Simulation summary

r2SCAN predicts that hexagonal Bi1 K1 Sn1 (P6_3mc, No. 186) has a formation energy of -0.35 eV per atom.
r²SCAN+SOC gives tetragonal O2 Rb5 Rh1 Se1 (P4/mmm, No. 123) a magnetic moment of 0.22 μB per atom.
PET-OMat-S (machine-learned potential) predicts that D019 MoCo3 (ε_biax = +1% in the (0001) plane) has a volume of 11.6 Å³ per atom. In experiments on unstrained MoCo3 (P63/mmc), the volume is 11.69 Å³/atom (diffraction).
HISS predicts that MgCd4S4Te (R3m) (+2.4% uniaxial strain along [0001]) has a volume of 26.5 Å³ per atom.